DFT results

[HSE06] ZnGeP2 (space group C2): volume = 20 Å³ per atom; vs experimental value: ZnGeP2 (I-42d): volume 20.05 Å³/atom (diffraction)
[PBEsol+SOC] InPt₂Gd (space group P6₃/mmc, #194): magnetic moment = 1.8 μB per atom